Computed values

Compound	Space group	System	Method	Result	lab value
trigonal U₂SbN₂	P-3m1	-	SevenNet-0 (machine-learned potential)	lowest zone-centre optic mode frequency (negative when imaginary) 82.04 cm-1	-
cubic palladium diselenide	-	at 5 GPa	GAM	calculated bandgap energy 0.0 eV	PdSe2 (Pbca) at ambient pressure: band gap 0.4 eV (powder, resistivity)
triclinic C₆H₇FO₃	P1	-	r²SCAN	calculated lowest direct bandgap 5.557 eV	-
monoclinic AuAg₂Bi₄	C2/m	on the lattice of AuAg2Sn4	r²SCAN	density of electronic states g(E) within roughly 0.2 eV on either side of the Fermi level 0.373 states/eV per atom; Voigt–Reuss–Hill shear modulus 15.31 GPa; Young's modulus (Voigt–Reuss–Hill average) 43.96 GPa; ν_VRH 0.436; polycrystalline P-wave velocity 3.262 km/s; vt (polycrystal) 1.101 km/s	-
orthorhombic Sr₂LiAgIn₄Pb₂	Amm2	-	PET-OMat-S (machine-learned potential)	Voigt–Reuss–Hill shear modulus 15.19 GPa; Young's modulus (Voigt–Reuss–Hill average) 39.58 GPa; ν_VRH 0.303; polycrystalline P-wave velocity 2.814 km/s; vt (polycrystal) 1.497 km/s; elastic Debye temperature θD 163.0 K	-
trigonal In₆P₄AsSb	P3m1	at 3 GPa	mBEEF	volume 26 Å³/atom	-
AuS	P63/mmc	-	RPA@r2SCAN	total-energy difference E − E_P21/c 385.6 meV/atom	-
monoclinic Ti₂NbMoCo₄Al₄	Cm	-	PBEsol	density of electronic states g(E) within roughly 0.4 eV on either side of the Fermi level 0.695 states/eV per atom	-